Computed values

mu-Ta$_7$Co$_6$ by EAM (force field) -> average volume per atom 14.6 Å^3/atom
L10 NiFe in P4/mmm, tetragonal by DFT (r2SCAN) -> N(E) within ~0.2 eV of E$_F$ 0.620 states/eV per atom, average electron speed at the Fermi level 4.945 10⁵ m/s, spin polarization P close to the Fermi level -52.24 %, max. atomic spin moment m$_s$ 2.937 μ_B [experimental value: Fe0.5Ni0.5 (alloy, Fm-3m): ordered moment 2.54 μB (single crystal, for Fe, 300 K, disordered, neutron scattering)]
Fe$_2$AuGa in Fm$\bar{3}$m, cubic by DFT-PBEsol -> N(E) within ~0.2 eV of E$_F$ 0.946 states/eV per atom, average electron speed at the Fermi level 3.124 10⁵ m/s, spin polarization P close to the Fermi level -56.46 %, max. atomic spin moment m$_s$ 2.283 μ_B
ordered Ga$_{0.5}$Al$_{1.5}$O$_3$ in R3, rhombohedral by DFT-PBEsol -> calculated direct band gap 4.862 eV [experimental value: Ga0.5Al1.5O3 (alloy, R-3c): band gap 7.88 eV (film, XPS energy-loss onset)]